DFT results

* monoclinic HfS3 [#11]: r2SCAN+D4 formation energy per atom -1.39 eV/atom
* monoclinic AuAg2CsTe2 [#12]: r2SCAN+rVV10 formation energy per atom -0.43 eV/atom
* orthorhombic Mo3Mg4O12 [#62]: r2SCAN+U formation energy per atom -2.42 eV/atom
* NaYbSe2 [R-3m]: r2SCAN+rVV10 formation energy per atom -1.77 eV/atom
* tetragonal Cu3BSe4 [#121]: r2SCANh formation energy per atom -0.23 eV/atom
* MnP-type PdGe [#62]: DFT (PBEsol) formation energy per atom -0.51 eV/atom
* orthorhombic SnCu2Se2S [#36]: DFT (r2SCAN) formation energy per atom -0.35 eV/atom
* orthorhombic In4Ba5Te4S7 [#44]: DFT (r2SCAN) formation energy per atom -1.57 eV/atom
* Tb3Cu2Ge4 [C2/m]: DFT (r2SCAN) formation energy per atom -0.79 eV/atom
* cubic Co16Ti7CaGe8 [#225]: DFT (r2SCAN) formation energy per atom -0.42 eV/atom
* monoclinic CrMgO4 [#12]: DFT (r2SCAN) formation energy per atom -2.26 eV/atom [experiment: CrMgO4 (phase not stated): formation enthalpy -321.1 kcal/mol (298 K)]
* orthorhombic UBaO4 [#57]: DFT (r2SCAN) formation energy per atom -3.44 eV/atom [experiment: formation enthalpy -1994 kJ/mol, or -3.444 eV/atom (compiled experimental value)]
* olivine-type GaYCaO4: hybrid DFT (HSE06) formation energy per atom -2.95 eV/atom
* Zr2NiAl3 [R-3m]: DFT (r2SCAN) formation energy per atom -0.63 eV/atom
* In3Te2 [P-3m1]: DFT (r2SCAN) formation energy per atom -0.24 eV/atom
* tetragonal GaAg2BO4 [#82]: DFT (r2SCAN) formation energy per atom -1.48 eV/atom
* cubic ordered Ba0.25Sr0.75O [#221]: hybrid DFT (HSE06) formation energy per atom -2.67 eV/atom
* triclinic ordered W0.5Mo0.5O2 [#2]: r2SCAN+rVV10 formation energy per atom -2.17 eV/atom
* cubic Cu7BiO12 [#204]: DFT (r2SCAN) formation energy per atom -0.69 eV/atom
* orthorhombic ordered Mg0.75Zn0.25Se [#31]: DFT (r2SCAN) formation energy per atom -1.31 eV/atom
* triclinic Ca12Ti11SiB24O72 [#2]: DFT (r2SCAN) formation energy per atom -3.04 eV/atom
* hexagonal Hf2Sc3Sb3 [#193]: r2SCAN+rVV10 formation energy per atom -0.84 eV/atom
* orthorhombic Nb2BN [#63]: DFT (PBEsol) formation energy per atom -1.07 eV/atom
* FeAsTe [P21/c]: r2SCAN+rVV10 formation energy per atom -0.15 eV/atom